{"formula": "3C-SiC", "sg": "F-43m", "case": "+3.6% shear strain between [001] and [110]", "xc": "PBE", "avg. NN distance r_NN [Å]": 1.880, "shortest Si nearest-neighbour distance [Å]": 1.880, "maximum first-shell bond length around silicon [Å]": 1.920}
{"formula": "monoclinic FeLi2S3", "sg": "Cm, #8", "xc": "PBEsol", "volume [Å³/atom]": 18}
{"formula": "orthorhombic MnVB4", "sg": "Pmmm, #47", "case": "(100) biaxial strain, ε = -2.4%", "xc": "PBE", "unit cell dimension a [Å]": 3.028, "lattice parameter b [Å]": 2.932, "c lattice constant [Å]": 5.035, "mass density [g/cm^3]": 5.538, "avg. NN distance r_NN [Å]": 1.869, "shortest Mn nearest-neighbour distance [Å]": 2.216}
{"formula": "CoAgCu", "sg": "Imm2", "xc": "r2SCAN", "mean Fermi velocity ⟨v_F⟩ [10⁵ m/s]": 3.988, "electron spin polarization in an energy window around E_F [%]": -56.32, "largest single-site spin moment (m_max) [μB]": 1.833}
{"formula": "orthorhombic ordered Sn0.3125Ge0.6875", "sg": "Pmm2, #25", "case": "(010) biaxial strain, ε = -1.5%", "xc": "LDA", "density of states N(E) averaged over approximately E_F ± 0.4 eV [states/eV per atom]": 0.057}
{"formula": "MgZn4S5", "sg": "R3m", "case": "+1% biaxial strain in the (0001) plane", "xc": "PET-OMAD-S+D3(BJ) (machine-learned potential)", "energy difference ΔE with respect to the unstrained lattice [meV/atom]": 1.725, "average in-plane stress (tensile positive) [GPa]": 1.421}
{"formula": "hcp technetium", "case": "+2.4% [1-100] uniaxial strain", "xc": "PBEsol", "lowest optical phonon frequency at Γ (imaginary shown as negative) [cm⁻¹]": 80.11}
{"formula": "indium monosulfide (InS)", "case": "sheet, in the InSe lattice", "xc": "PBEsol", "conduction band minimum below the vacuum level [eV]": 4.9}
{"formula": "CsRbZrF6", "sg": "P-3m1", "case": "-1.5% uniaxial strain along [1-100]", "xc": "HSE06@PBE", "theoretical band gap [eV]": 9.6}
{"formula": "tetragonal ordered Mg0.75Zn0.25O", "sg": "P4/mmm, #123", "case": "pressure: 10 GPa", "xc": "PBE0+D3(BJ)-ATM", "theoretical lowest direct band-gap energy E_dir [eV]": 6.584}
{"formula": "Cs2CdSe2O6", "sg": "R-3m", "xc": "PBEsol", "ε(0)": 9}
{"formula": "WMoS4", "sg": "Pm", "case": "+0.75% biaxial strain in the (001) plane", "xc": "PBE+D3(BJ)", "ε(0)": 13}
{"formula": "trigonal ordered MnSe0.5Te0.5", "sg": "P3m1, #156", "xc": "PET-OMat-S (machine-learned potential)", "remark": "not the ground state; without LO-TO splitting", "top zone-centre optical mode [cm⁻¹]": 204}
{"formula": "tetragonal ScYSi", "sg": "I4/mmm, #139", "xc": "PET-OMat-S (machine-learned potential)", "E_form [eV atom⁻¹]": -0.7}
{"formula": "Al2InGaO6", "sg": "P-3m1", "xc": "MACE-MPA-0 (machine-learned potential)", "E_form [eV atom⁻¹]": -2.5}
{"formula": "orthorhombic GeHf3O8", "sg": "Immm, #71", "xc": "LDA", "orientationally averaged effective hole mass (harmonic average) [m_e]": 1.742}
{"formula": "4H-germanium", "case": "(0001) biaxial strain, ε = +2%", "xc": "r2SCAN", "lowest optical phonon frequency at Γ (imaginary shown as negative) [cm⁻¹]": 51.11}
{"formula": "orthorhombic Hf2BiKO6", "sg": "Pmm2, #25", "case": "+3% [010] uniaxial strain", "xc": "PBE", "volume [Å³/atom]": 15}
{"formula": "InCu2", "sg": "P6/mmm", "xc": "r2SCAN", "volume [Å³/atom]": 15}
{"formula": "tetragonal Cs3NaBrICl2", "sg": "P4/mmm, #123", "xc": "PBEsol", "theoretical band gap [eV]": 3.6}
{"formula": "AgInBr2I2", "sg": "P2/m", "xc": "MACE-MPA-0+D3(BJ) (machine-learned potential)", "lowest optical phonon frequency at Γ (imaginary shown as negative) [cm⁻¹]": 31.55}
{"formula": "monoclinic ordered Zr0.4Ti0.6N", "sg": "C2/m, #12", "xc": "SCAN", "density of states N(E) averaged over approximately E_F ± 0.2 eV [states/eV per atom]": 0.402}
{"formula": "beta-Si3N4", "sg": "P63/m", "case": "at 10 GPa", "xc": "PBEsol", "volume [Å³/atom]": 10, "observed": "Si3N4 (P63/m) at ambient pressure: volume 10.39 Å³/atom (200 K, diffraction)"}
{"formula": "monoclinic Ni2Pt2SiGe3", "sg": "Pm, #6", "xc": "PBEsol", "E_form [eV atom⁻¹]": -0.5}